First-principles data

Formula, Symmetry, Case, Functional, Remark, Result, measured
Li₃Bi (lithium bismuthide), P6₃/mmc, +2.4% uniaxial strain along [11-20], PET-OMat-S (machine-learned potential), -, cell volume per atom 21.6 Å^3/atom, -
Ir₂Pd, I4/mmm, +0.8% biaxial strain in the (001) plane, PET-OMat-S (machine-learned potential), -, lowest ω_opt(Γ) (< 0 if imaginary) 119.9 cm^-1, -
SnO₂ (tin dioxide), -, "2D form, +2% uniaxial strain in its plane, at right angles to a shortest lattice vector, other dimensions held", vdW-DF2, -, electron effective mass 0.35 mₑ, -
KTlO₂, R-3m, -, PBE+D3(BJ), -, calculated energy band gap 0.90 eV, -
NdMn₂Si₂, I4/mmm, +2% uniaxial strain along [001], PET-OMat-S (machine-learned potential), -, cell volume per atom 16.6 Å^3/atom, unstrained NdMn2Si2 (I4/mmm): volume 16.99 Å³/atom (diffraction)
AlSc₂N₃, Immm, +0.5% uniaxial strain along [001], PBE, -, elastic strain energy 0.301 meV/atom; axial stress under uniaxial loading (tensile positive) 1.960 GPa, -
InGa3TeSe3, P3m1, +1% biaxial strain in the (0001) plane, PBE+D3(BJ), -, strain perpendicular to the (0001) plane -0.706 %, -
rutile titanium dioxide, P4₂/mnm, +1.5% biaxial strain in the (001) plane, GW (G₀W₀@PBE), -, calculated energy band gap 3.02 eV, "unstrained TiO2 (rutile, P42/mnm): band gap 3.05 eV"
MgTa₂O₆ (magnesium tantalate), P4₂/mnm, -, PBE, -, cell volume per atom 11.6 Å^3/atom, volume 11.38 Å³/atom (diffraction)
B₄N₃P, P-6m2, -, PBE+D3(BJ), without LO-TO splitting, highest Γ-point phonon frequency 1659 cm^-1, -
H₃AlSe₃, P2₁2₁2₁, -, LDA, doubtful: it includes the strain energy of another functional's geometry, formation energy -0.30 eV atom⁻¹, -
ZrTaCN, P4/mmm, -0.8% uniaxial strain along [001], r²SCAN, -, lattice parameter a 3.192 Å; unit cell dimension c 4.539 Å; density ρ 10.71 g cm⁻³; mean NN distance 2.257 Å; smallest first-neighbour distance of carbon 2.257 Å; d_max from C to its first coordination shell 2.269 Å, -
Li₂NbBiO₆, R-3, -1% biaxial strain in the (11-20) plane, PBEsol, without LO-TO splitting, highest Γ-point phonon frequency 763 cm^-1, -
ordered Cd₀.₅Zn₀.₅O, P3m1, at 20 GPa, AM05, without LO-TO splitting, highest Γ-point phonon frequency 667 cm^-1, -
Al₄PAs₂Sb, Pmm2, -, PBEsol, -, aggregate compressional wave velocity V_P 5.774 km/s; isotropic aggregate V_S 3.235 km/s; Debye temperature (elastic) 373.1 K, -
HfMo₂TiO₈, P2/m, +1% uniaxial strain along [001], PBEsol, -, DOS near E_F (about ±0.4 eV) 0.448 states/eV per atom; electron spin polarization in an energy window around E_F 73.14 %; maximum local spin moment 0.952 Bohr magnetons; elastic strain energy 0.509 meV/atom; axial stress under uniaxial loading (tensile positive) 1.228 GPa, -
CoPtCu₂, Pmmm, -, SevenNet-0 (machine-learned potential), doubtful: it relaxed to a cell whose proportions differ from the given one's by over 8%, lowest ω_opt(Γ) (< 0 if imaginary) 76.26 cm^-1, -
beta-tin nitride, -, +0.75% uniaxial strain along [11-20], PBE, -, unit cell dimension c 3.469 Å; density ρ 5.685 g cm⁻³; mean NN distance 2.053 Å; smallest first-neighbour distance of nitrogen 2.050 Å; d_max from N to its first coordination shell 2.080 Å; average transverse strain -0.279 %, "unstrained Sn3N4 (γ, spinel, Fd-3m): density 7.42 g/cm³"
MgCd₄S₄Se, R3m, -, PW91, -, cell volume per atom 26.3 Å^3/atom, -
Ta₄GaTe₄Se₄, F-43m, -, r²SCAN, "doubtful: the average over energy may be far from the value at the Fermi level itself, and can even change the other way", DOS near E_F (about ±0.4 eV) 0.590 states/eV per atom, -
Ga5AlN6, R3, -, PBE+D4, -, directionally averaged hole effective mass (harmonic mean) 0.448 mₑ, -
Li₄TaBiV₂O₁₂, R3, -, r²SCANh, -, calculated minimum vertical band gap 2.688 eV, -
wurtzite silicon carbide, -, +2.4% uniaxial strain along [1-100], PET-MAD-S 1.6 (machine-learned potential), -, elastic strain energy 7.952 meV/atom; axial stress under uniaxial loading (tensile positive) 10.20 GPa, -
Hf₂FeIr₅B₂, P4/mbm, -, PBE, -, formation energy -0.69 eV atom⁻¹, -
Rb₂PdC₂, P-3m1, -, MACE-MPA-0 (machine-learned potential), -, cell volume per atom 25.7 Å^3/atom, volume 26.30 Å³/atom (diffraction)
CaH₁₂O₆Br₂, P321, -0.5% uniaxial strain along [0001], LAK, doubtful, directionally averaged hole effective mass (harmonic mean) 1.311 mₑ, -
CsCl-type lithium auride, Pm-3m, +3.6% shear strain between [001] and [110], PBEsol, -, mean NN distance 2.602 Å; smallest first-neighbour distance of gold 2.602 Å; d_max from Au to its first coordination shell 2.692 Å, -
ZrSSe, -, "2D form, +1% biaxial strain in its plane", SevenNet-0 (machine-learned potential), -, elastic strain energy 1.738 meV/atom; mean in-plane stress (σ_xx + σ_yy)/2 (negative in compression) 0.678 N/m, -
beta-NaS, P63/mmc, "+3% biaxial strain in the (0001) plane, other dimensions held", PBEsol, doubtful, directionally averaged hole effective mass (harmonic mean) 0.949 mₑ, -
LiAgB2C2, P-3m1, -, r²SCAN, doubtful: it includes the strain energy of another functional's geometry, formation energy -0.06 eV atom⁻¹, -
MnWSb₂, P-3m1, -, PBE, -, electronic density of states at the Fermi level N(E_F) 1.367 states/eV per atom; maximum local spin moment 3.141 Bohr magnetons, -
In₂GaAlP₄, R3m, -1.2% uniaxial strain along [11-20], vdW-DF2, -, directionally averaged hole effective mass (harmonic mean) 0.200 mₑ, -